aluminum vanadium carbide AlVC2 in No. 186 | PBEsol | bulk modulus B_0 165 GPa
B11 TiCu | PBEsol | formation energy per atom -0.15 eV atom⁻¹; vs experiment: formation enthalpy -22.25 kJ/mol (calorimetry)
hP12-WB2 in P63/mmc | PBE | DOS within ~0.4 eV of E_F 0.280 states/eV per atom
ordered Al0.5In1.5S3 in No. 146 | PBEsol | polycrystalline longitudinal sound velocity 5.250 km/s | isotropic aggregate V_S 2.591 km/s | Debye characteristic temperature from elastic data 315.8 K
Ga2AlNAs2 in No. 44, (010)-oriented surface, 3.8 Å film | HSE06 | calculated energy gap 1.52 eV
ScInSi2O7 in No. 5 | PBEsol0 | calculated largest gap near E_F 6.163 eV | calculated HOMO-LUMO gap 6.163 eV
tungsten molybdenum silicide W2MoSi6 in No. 21 | HSEsol | calculated energy gap 0.35 eV
Pb3SSeTe in No. 156, substitutional P on the Te site, 1 in 4 | PBE | lattice constant a 4.374 Å | lattice parameter c 10.83 Å | mean dopant-site bond length (CN = 6) 3.011 Å | relative change in volume per atom -2.565 %